crystal; space group; case; theory; remark; result; experiment
BiZnHf; I4/mmm; on the lattice of TiZnBi; DFT (r2SCAN); -; lowest zone-center optical phonon frequency (negative if imaginary) 69.17 cm^-1; -
ordered LaIn₀.₅Al₀.₅; P4/mmm; -; PET-MAD-S 1.6 (machine-learned potential); doubtful: it relaxed to a cell whose proportions differ from the given one's by over 8%; V/N 29 Å^3/atom; -
Ca₂SeH₂; I4/mmm; on the lattice of Sr2SeH2; DFT-PBEsol; -; calculated smallest valence-to-conduction band gap at the same k-point 1.985 eV; -
Mg3NBi; Pm-3m; -; DFT (LDA); without LO-TO splitting; highest-frequency Γ mode without LO–TO splitting 437 cm^-1; -
ordered Si₀.₅Sn₀.₅; R3̄m; -0.5% uniaxial strain along [0001]; MACE-MPA-0 (machine-learned potential); -; V/N 27 Å^3/atom; -
Al₂GaInN₄; Amm2; -1.5% biaxial strain in the (001) plane; PBEsol on HSE06 bands with spin–orbit coupling; -; "orientation-averaged electron mobility at 300 K 996.8 cm2/V·s; directionally averaged electron mobility in the plane of the applied strain at T = 300 K 1011 cm2/V·s; μe at 300 K (⊥ strained plane) 967.8 cm2/V·s; hole mobility μh at 300 K (averaged over directions) 70.72 cm2/V·s; μh (strain-plane average, 300 K) 84.63 cm2/V·s; hole mobility perpendicular to the strained plane at 300 K 42.90 cm2/V·s"; -
AgNi₆Sb; P6̄m2; -; DFT (r2SCAN); -; lowest zone-center optical phonon frequency (negative if imaginary) 88.90 cm^-1; -
In₂Te; Cmcm; -; DFT (r2SCAN); -; formation enthalpy -0.3 eV atom⁻¹; In2Te (phase not stated): formation enthalpy -19 kcal/mol, or -0.275 eV/atom (298 K)
ordered RbCl₀.₅Br₀.₅; P4/mmm; -; PBEsol+D3(BJ); -; V/N 35 Å^3/atom; -
CdAuLaSb₂; P3m1; -; hybrid DFT (HSE06); -; formation enthalpy -0.7 eV atom⁻¹; -
Ta₂TiC₂; Immm; -; PBEsol+DMFT; -; "maximum long-time d-shell magnetic moment in the paramagnetic phase 0.091 μ_B; instantaneous d-shell moment (maximum over sites) 1.559 μ_B; quasiparticle mass enhancement 1/Z 1.048"; -
VSnS2Se2; Pm; at 6 GPa; HSE06+D3(BJ); -; net magnetization 0.2 Bohr magnetons per atom; -
ordered Si₀.₅Ge₀.₅; P6̄m2; +1% biaxial strain in the (0001) plane, other dimensions held; OFR2; -; calculated smallest valence-to-conduction band gap at the same k-point 0.547 eV; -
D03 GaFe₃; Fm3̄m; -; WC; -; net magnetization 1.6 Bohr magnetons per atom; -
half-Heusler ScAuSn; F-43m; -; PET-OMAD-S (machine-learned potential); -; V/N 22 Å^3/atom; volume 22.04 Å³/atom (diffraction)
2H-GaAs; -; -3% biaxial strain in the (11-20) plane; DFT (r2SCAN); -; V/N 22 Å^3/atom; unstrained GaAs (F-43m): volume 22.59 Å³/atom (diffraction)
AlBNP; P3m1; -2% uniaxial strain along [1-100]; DFT-PBEsol; without LO-TO splitting; highest-frequency Γ mode without LO–TO splitting 860 cm^-1; -
B₄AsP₃; P6₃mc; -; DFT-PBEsol; -; "elastic modulus C33 443.3 GPa; elastic modulus C44 126.2 GPa; highest Gamma-point phonon wavenumber of the calculated cell 793.1 cm^-1; mixing enthalpy with respect to P63mc BP and P63mc BAs 6.231 meV atom⁻¹; Poisson's ratio from the Hill-averaged bulk and shear moduli 0.139; Vickers hardness (empirical model) 23.31 GPa"; -
SnCdCu₂S₂Se₂; C2; +1.5% biaxial strain in the (001) plane, other dimensions held; M06-2X; -; calculated E_gap 3.6 eV; -
ordered Hg₀.₂Zn₀.₈S; I4̄; +1.6% biaxial strain in the (001) plane; DFT-PBEsol; doubtful; "orientationally averaged electronic relative permittivity εr,∞ 6.797; static refractive index n(0) averaged over directions 2.607"; -
Hf₂BaAs₂; I4/mmm; -; DFT-PBEsol; -; room-temperature resistivity 42 μΩ·cm; -
half-Heusler SnPdZr; -; +1% biaxial strain in the (111) plane; DFT (r2SCAN); -; lowest zone-center optical phonon frequency (negative if imaginary) 168.3 cm^-1; -
Y2Co3Ge; R-3m; -; PET-OMat-S (machine-learned potential); -; V/N 16 Å^3/atom; -
MoVSi₄; C2/m; -; DFT-PBEsol; -; "DOS within ~0.4 eV of EF 0.334 states/eV per atom; Hill-averaged shear modulus GH 160.9 GPa; Hill-averaged Young's modulus 381.3 GPa; Poisson's ratio from the Hill-averaged bulk and shear moduli 0.185; vL (polycrystal) 8.652 km/s; transverse acoustic velocity vT in polycrystalline form 5.378 km/s"; -